DFT results

DFT-PBE predicts that FeNiO2 (space group P3m1, No. 156) ((0001)-plane biaxial strain: -2.4%) (remark: doubtful) has a N(E) within ~0.4 eV of E_F of 0.958 states/eV per atom, a spin polarization around the Fermi energy of -51.43 % and a strain energy per atom of 10.19 meV per atom. rigid-ion Morse (force field) gives ordered Mg0.25Zn0.75O (space group P-43m, No. 215) a V/N of 12 A^3/atom. DFT-PBEsol gives ordered Mg0.5Zn0.5Se (space group R-3m, No. 166) (uniaxial ε_[0001] = +2%, ε_⊥ = 0) a hole effective mass (harmonic mean over directions) of 0.543 m_0, a strain energy per atom of 3.288 meV per atom and a uniaxial stress σ (positive in tension) of 2.485 GPa. GFN1-xTB (tight binding) gives ordered Si0.5Ge0.5 (space group P-6m2, No. 187) ((10-10)-plane biaxial strain: +2.4%) (remark: without LO-TO splitting) an ω_max(Γ) of 415 cm-1. Experimentally, Si0.5Ge0.5 (diamond-type random alloy, Fd-3m) has a highest zone-centre phonon of 490 cm⁻¹ (film, 300 K, Raman scattering). SevenNet-l3i5+D3(BJ) (machine-learned potential) gives Cu2InGaO4 (space group P-6m2) (-0.75% uniaxial strain along [0001]) a strain energy per atom of 0.714 meV per atom and a uniaxial stress σ (positive in tension) of -2.440 GPa. SCAN predicts that B2 TaRu has a N(E) within ~0.2 eV of E_F of 1.446 states/eV per atom and an average v_F of 3.515 10⁵ m/s. DFT-PBEsol predicts that 2H-AuAlO2 (space group P63/mmc) (remark: without LO-TO splitting) has an ω_max(Γ) of 774 cm-1. DFT-PBE predicts that TiWO5 (space group Amm2, No. 38) (uniaxial ε_[001] = +4.5%, ε_⊥ = 0) (remark: doubtful) has a N(E) within ~0.2 eV of E_F of 0.072 states/eV per atom. MACE-MPA-0 (machine-learned potential) gives ordered Ge0.75Si0.25O2 (space group R-3, No. 148) ((0001)-plane biaxial strain: +1.2%) a V/N of 9 A^3/atom. PET-MAD-S 1.6 (machine-learned potential) predicts that a freestanding sheet of BiSbSe3 has a lowest zone-center optical phonon frequency (negative if imaginary) of 41.25 cm-1. rev-vdW-DF2 gives Ge2BiSb3Te8 (space group Pm, No. 6) ((001)-plane biaxial strain: -0.75%) (remark: doubtful: the gap is so narrow that the bands may be inverted) a hole effective mass (harmonic mean over directions) of 0.172 m_0. DFT-PBEsol predicts that ordered W0.5Mo0.5N (space group P3m1, No. 156) ((10-10)-plane biaxial strain: -1.5%) has a lattice parameter c of 11.23 angstrom, a ρ_calc of 13.11 g/cc, a mean NN distance of 2.129 angstrom, a minimum first-shell distance around W of 2.108 angstrom, a maximum first-shell W–neighbour separation r_max of 2.212 angstrom and a lattice strain perpendicular to the (10-10) planes of 1.160 %.